[DFT-r2SCAN] Ca23Hf4MoO32 [Cmmm]: mean atomic volume = 14.3 Å3/atom
[DFT-r2SCAN] Sc6TcPd5 [Cmmm]: mean atomic volume = 17.6 Å3/atom
[DFT-r2SCAN] Hf4CuN2 [Cmcm]: bulk modulus = 201 GPa
[DFT-r2SCAN] Pd₅Si(110) slab [C2/m]: work function = 4.98 eV
[r2SCAN+U] Ni₁₆Mg₇YO₃₂ [I4̄2m] (remark: the magnetic order is undecided): maximum local moment m_max = 1.12 μ_B, saturation magnetic polarisation J_s = 0.35 T, magnitude of the spin polarisation P at the Fermi energy = 100 %, energy advantage of parallel spin alignment over the best alternative arrangement = 5 meV per magnetic atom
[r2SCAN+U+rVV10] GaBiO₃ [Pnma]: crystal density = 9.38 g/cm³, decomposition energy (negative if stable) = 47 meV atom⁻¹
[DFT (LDA)] Nb₅ZrC₄(100) slab [C2/m]: surface energy = 2.41 J/m^2
[DFT-r2SCAN] ZnNi₃B₂ [C2/m]: crystal density = 7.93 g/cm³, decomposition energy (negative if stable) = -14 meV atom⁻¹, cohesive energy per atom = 4.93 eV atom⁻¹, DOS at E_F = 0.31 per eV per atom
[r2SCAN+rVV10] TaMgLaCaO₆ [P2₁], without spin polarization: E_f = -3.46 eV atom⁻¹
[DFT-PBEsol] GaZn₂Ba₃(100) slab [C2/c]: work function = 2.45 eV
[DFT-r2SCAN] Mg8Hg4CdZn3S16 [I-4m2], (116) surface: surface energy = 0.66 J/m^2
[DFT-r2SCAN] PbO [Fm3̄m], without spin polarization: mean atomic volume = 17.7 Å3/atom [experiment: PbO (P4/nmm): volume = 19.88 Å³/atom (300 K, diffraction)]